Computed values

1. Pb2HgS3 (#12): HSE06 E_f -0.41 eV per atom
2. Sb2S2Te (#166), under biaxial strain of +1.5% in the (0001) plane, other dimensions fixed: TASK calculated direct gap Eg,dir 1.353 eV
3. Pb2HfTiO6 (#146): r2SCAN calculated direct gap Eg,dir 3.137 eV
4. BaSrBi2S5 (#8), +1.2% shear deformation between [100] and [010]: HSE06 calculated direct gap Eg,dir 2.060 eV
5. Au2ZnSiS4 (Pmn21): PBEsol cell volume per atom 20.1 Å^3/atom
6. awaruite (Ni3Fe): HSE12s mean density of states in a window of roughly ±0.2 eV centred on EF 0.144 states/eV per atom, spin polarization near EF 47.97 %, maximum site-projected spin moment 3.675 μB [observed: ordered moment = 2.75 μB (for Fe, neutron diffraction)]
7. CdCu2GeTeSe3 (#8): HSE06 E_f -0.42 eV per atom
8. Cd2Zn3Te5 (I-4m2): SOGGA C13 40.01 GPa, C33 64.61 GPa, C44 25.17 GPa, Voigt-Reuss-Hill Poisson ratio ν_VRH 0.326, longitudinal wave speed cL in a polycrystal 3.530 km/s, transverse elastic wave velocity in the polycrystal 1.794 km/s
9. spinel MnV2O4: r2SCAN+rVV10 (remark: not the ground state) E_f -2.50 eV per atom
10. LaVO4 (lanthanum vanadate) (#15), fixed LaNbO4 cell: PBEsol mean nearest-neighbour (NN) spacing 1.844 Å, average nearest-neighbor distance at the 4-coordinate V site 1.726 Å
11. Sr2IrRuFe2Ge4 (#21): PBEsol K0 93 GPa
12. ZrTa3Si4Te4 (#107): rVV10 frequency of the lowest Γ-point optical mode (negative values denote imaginary frequencies) 67.19 cm⁻¹
13. AgF2H (#194), +3% shear deformation between [1-100] and [0001]: r2SCAN+D3(BJ) calculated direct gap Eg,dir 1.999 eV
14. WNbS2Se2 (#156): LDA (remark: doubtful: it includes the strain energy of another functional's geometry) E_f -0.91 eV per atom
15. KRb3Pd2H4 (#38), -0.8% [010] uniaxial strain: HSE06 frequency of the lowest Γ-point optical mode (negative values denote imaginary frequencies) 42.81 cm⁻¹
16. V8Au (I4/mmm), -1% biaxial strain in the (001) plane: PET-OMat-S (machine-learned potential) elastic strain energy 2.029 meV/atom, average in-plane stress (tensile positive) -2.361 GPa
17. Nb3Ru (Fm-3m), at 15 GPa: PBEsol+DMFT calculated E_gap 0.00 eV
18. ordered GaP0.75Sb0.25 (#121): PET-OMat-S (machine-learned potential) E_f -0.31 eV per atom
19. CuGeAsTe (#160): r2SCAN mean density of states in a window of roughly ±0.2 eV centred on EF 0.265 states/eV per atom, average band velocity magnitude at EF 4.381 10⁵ m/s
20. Sn4Te5 (#87): PBEsol (remark: without LO-TO splitting) highest optical phonon frequency at Γ 121 cm⁻¹
21. YZrCu (#129): MACE-MPA-0 (machine-learned potential) C44 27.82 GPa, Voigt-Reuss-Hill Poisson ratio ν_VRH 0.377, longitudinal wave speed cL in a polycrystal 4.063 km/s, transverse elastic wave velocity in the polycrystal 1.805 km/s, Debye temperature from elastic constants 213.8 K
22. Cu3InGa2Te6 (#8): HSE06 mean density of states in a window of roughly ±0.4 eV centred on EF 0.064 states/eV per atom, energy of mixing ΔE_mix (reference states: CuGaTe2 and CuInTe2, both in space group R3m) -0.590 meV/atom
23. ordered Ba0.5Sr0.5Te (#123), ε = +2% along [001], all other strain components zero: WC calculated direct gap Eg,dir 1.940 eV
24. VOs (#221): LDA cell volume per atom 13.1 Å^3/atom